Computed values

rev-vdW-DF2 gives Cu4O3 [I41/amd] (remark: in its own antiferromagnetic order) a magnetization M of 0.0 Bohr magnetons per atom. RPBE gives Co1 Ge3 La1 [I4mm] a magnetization M of 0.0 Bohr magnetons per atom. r²SCAN0 predicts that Ce1 Pt2 [Fd-3m] (remark: in its own antiferromagnetic order) has a magnetization M of 0.0 Bohr magnetons per atom. Measurements on LiFePO4 (Pnma) find a saturation moment per atom of 0.6286 μB (orthorhombic olivine, single crystal, in a saturating field, 5 K, pulsed-field magnetization). MS2 predicts that LiFePO4 [Pnma] (remark: in its own antiferromagnetic order) has a magnetization M of 0.0 Bohr magnetons per atom. HSE06 hybrid DFT gives columbite NiNb2O6 a magnetization M of 0.2 Bohr magnetons per atom. PBE+D3 gives jamesonite Pb4FeSb6S14 (remark: D3 may have made this false; in its own antiferromagnetic order) a magnetization M of 0.0 Bohr magnetons per atom. r²SCAN0 predicts that C2 Co1 Lu1 [Amm2] has a magnetization M of 0.2 Bohr magnetons per atom. Experimentally, ZrZn2 (Fd-3m) has a saturation moment per atom of 0.0567 μB. PBE+D3 predicts that C15 ZrZn2 [Fd-3m] has a magnetization M of 0.3 Bohr magnetons per atom.